DFT results

Sn$_{2}$AgAu in P2$_{1}$/m was studied in vdW-DF, where its electronic DOS in a window of about ±0.2 eV centered on the Fermi energy equals 0.425 states/eV per atom.
Within DFT-PBEsol, the (0 1 0) Au$_{4}$BaAs$_{2}$ surface in C2/m (13.2 Å thick layer) (remark: doubtful: this method may have relaxed the cell to another structure than the given one) is found to have a computed bandgap of 0.00 eV.
the (1 1 0) AlCu$_{2}$Ta surface in P4/mmm (8.1 Å thick layer) was studied in TM (remark: doubtful), where its electronic DOS in a window of about ±0.2 eV centered on the Fermi energy equals 0.562 states/eV per atom.
the (1 0 0) Pd$_{2}$CeSi$_{2}$ surface in I4/mmm (4.1 Å thick layer) was studied in HISS, where its computed bandgap equals 0.00 eV. When bulk Pd2CeSi2 (I4/mmm) is measured, the band gap is 0 eV (a metal, no gap).
A Cl-on-Br substitution (site 2 of 2) in Cs$_{5}$HBr$_{4}$ in Fmmm (1 out of 12) was studied in hybrid DFT (HSE06) (remark: doubtful: the cells may differ in a second way, such as a distortion that only some of them made, so their differences needn't come from the stated change), where its computed maximum gap around the Fermi energy equals 3.599 eV and its computed HOMO-LUMO energy gap ΔE$_{HL}$ equals 3.599 eV.
Within DFT-PBEsol, a neutral C interstitial in SiO2 in P1 (24-atom cell, O-rich) is found to have a formation energy E$_{f}$ of 4.12 eV.
Within r2SCAN+rVV10, an In-on-Al substitution (site 2 of 2) in Al$_{3}$Zr$_{12}$Mg in P4/mmm (1 out of 6) is found to have an electronic DOS in a window of about ±0.4 eV centered on the Fermi energy of 0.850 states/eV per atom.
Within DFT (r2SCAN), the (1 1 0) Pd$_{4}$TaMg$_{3}$ surface in P4/mmm (6.2 Å thick layer) is found to have a computed bandgap of 0.00 eV.